{"formula": "marcasite-type FeSe2", "sg": "Pnnm", "xc": "RPBE", "bulk modulus K [GPa]": 109, "lab value": "bulk modulus = 121.6 GPa (marcasite-type orthorhombic, single crystal, 300 K, single-crystal X-ray microdiffraction in diamond anvil cell)"}
{"formula": "sillenite Bi₁₂TiO₂₀", "xc": "HSEsol", "bulk modulus K [GPa]": 65}